DFT results

Calculations on LiMn2CuP2 (space group P4_222, tetragonal) with r2SCAN meta-GGA yield an atomic volume of 15.2 Å³/atom.

Calculations on LiLa2DyS5 (space group Cmc2_1, orthorhombic) with DFT (PBE) yield an energy relative to competing phases of 32 meV atom⁻¹.

Calculations on Hf2SnO6 (space group P2_1/c, monoclinic) with r2SCAN meta-GGA yield an atomic volume of 12.2 Å³/atom.

With r2SCAN meta-GGA, we obtain for CaB2O4-I an atomic volume of 11.0 Å³/atom. In the lab, it shows a volume of 10.98 Å³/atom (diffraction).

With r2SCAN meta-GGA, we obtain for Mg2Ni6BH (space group Fm-3m, cubic) a computed Eg of 0.00 eV.

With r2SCAN meta-GGA, we obtain for KBaLaI6 (space group Fdd2, orthorhombic) a formation energy per atom of -1.82 eV atom⁻¹.

With HSE06 hybrid DFT, we obtain for TlYS2 (space group P63/mmc) a computed Eg of 2.06 eV.

Calculations on UC2Te (space group C2/m, monoclinic) with r2SCAN meta-GGA yield a largest local moment of 2.57 μ_B, a μ_0M_s of 0.00 T and a modulus of the electron spin polarization P(EF) of 0.0 %.

Calculations on KMoF6 (space group P42/mcm) with r²SCAN+U yield a computed Eg of 1.63 eV.

Calculations on K2CoVF6 (space group Fm-3m, cubic) with r²SCAN+U yield a formation energy per atom of -2.88 eV atom⁻¹.

With r²SCAN+U, we obtain for AlMoO4 (space group P-1, triclinic) an atomic volume of 9.9 Å³/atom.

Calculations on Hf4Os6IrGe6 (space group Im-3m, cubic) with r2SCAN meta-GGA yield a density ρ of 15.29 g/cm^3, an atomisation energy per atom of 6.67 eV atom⁻¹ and a total density of states (TDOS) at EF of 0.56 per eV per atom.